| Compound | Symmetry | Case | Method | Mean atomic volume [Å³ per atom] | experiment |
|---|---|---|---|---|---|
| Gd2S3-type Y2O3 | No. 62 | 10 GPa | PBEsol | 11.9 | Y2O3 (Ia-3) at ambient pressure: volume = 14.90 Å³/atom (295 K, diffraction) |
| PbGe2Se2Te | P3m1 | - | MACE-MPA-0 (machine-learned potential) | 27.1 | - |
| TaW4Cr4 | No. 139 | 12 GPa | HSE06 | 13.6 | - |
| Nb4Ru5Ag | No. 12 | - | PBEsol | 15.4 | - |